[PBEsol] RuNiSi in Pm, Mn substituting for Ni (site 4 of 4), 1 in 8: substitutional energy = 0.5 eV
[PBEsol] CsRbZrF6 in No. 156: transverse sound velocity vt of the polycrystalline aggregate = 1.610 km/s, elastic Debye temperature θD = 203.1 K
[PBE+D3(BJ)] β-GaSe in P63/mmc, sheet, 1 layer: calculated bandgap = 2.0 eV [measured: GaSe (P63/mmc): band gap = 3.5 eV (film, doped, 1 layer, 77 K, scanning tunnelling spectroscopy)]
[rev-vdW-DF2] yttrium phosphide in No. 225, (001) surface, 11.2 Å thick film: E_vac − EF = 4.3 eV
[PBEsol] rock-salt zirconium nitride in No. 225, (001) surface, 13.7 Å thick film: average nearest-neighbor distance = 2.223 Å, film thickness t from the outermost nuclear positions = 11.49 Å, minimum interatomic distance = 2.130 Å
[PBEsol] Fe2SiP in No. 26, (010) surface, 11.8 Å thick film (remark: doubtful): N(E) within ~0.2 eV of EF = 1.177 states/eV per atom
[SCC-DFTB (tight binding)] 4H-silver, (0001) surface, 11.7 Å thick film: surface formation energy = 1.1 J m-2 [measured: Ag (Fm-3m): mean surface energy = 1.13 J/m²]
[PBE] AuInSn in No. 166, (0001) surface, 15.3 Å thick film: calculated bandgap = 0.0 eV
[PBE] BaMg2Bi2 in No. 164, Va_Ba (q = 0), +1.5% biaxial strain in the (0001) plane, 30-atom supercell: avg. 1NN radial relaxation around the defect (+ outward, − inward) = -0.062 Å, maximum host-atom displacement Δr_max = 0.072 Å
[r2SCAN] CaZn2P2 in P-3m1, (11-20) surface, 4.0 Å film: surface formation energy = 0.8 J m-2
[PBE] WN in P63mc, (10-10) surface, 5.0 Å film (remark: doubtful: it includes the strain energy of another functional's geometry): surface formation energy = 1.0 J m-2
[revPBE] ordered Sb2Se0.5Te2.5 in No. 12, (010) surface, 4.2 Å thick film: conduction band minimum below the vacuum level = 3.2 eV
[MACE-MPA-0 (machine-learned potential)] Cd5Sn in No. 155, Va_Cd (q = 0) (next to 9 Cd and 3 Sn), 24-site supercell, μ_Sn at the Sn-rich limit: defect formation energy = 0.1 eV
[PBEsol] zirconium silicate in No. 216, (110) surface, 11.7 Å thick film: surface formation energy = 1.4 J m-2
[r2SCAN+rVV10] ZrSnS4 in No. 10, nanosheet, 2L: cleaving energy = 0.3 J m-2
[PBE0@PBE] InGaAlN3 in No. 156: calculated bandgap = 2.5 eV